Calculated properties

Within r²SCAN+D3(BJ)-ATM, C₁₆H₁₀ZnN₄S₄ (No. 5) is found to have an electron band mass of 2.99 m₀.

In experiments on PbO (P4/nmm), the smallest direct gap is 2.84 eV (300 K, optical absorption). Within HSE06, PbO (Amm2) is found to have a calculated smallest direct gap of 3.039 eV.

Within PBEsol, Rb₂N₂F (No. 12) (on the lattice of K2N2F) is found to have a calculated band-gap energy of 0.00 eV.

Within PET-MAD-S 1.6 (machine-learned potential), Y₆As₂SbBi₃ (No. 12) (at 4 GPa) is found to have a volume of 27.1 Å³/atom.

C₃₂H₂₂CuN₈O₄S₄ (No. 1) was studied in HSE06+D3(BJ), where its maximum local spin moment equals 0.447 Bohr magnetons.

Cd3GeO4 (P1) was studied in PBEsol+D3(BJ), where its directionally averaged hole effective mass (harmonic mean) equals 0.583 m₀.

Co2N (P42/mnm) was studied in LDA, where its formation energy per atom equals -0.21 eV/atom.

Ga₄SbSe₃ (No. 139) was studied in PBEsol (remark: without LO-TO splitting), where its highest optical phonon frequency at Γ equals 190 cm^-1.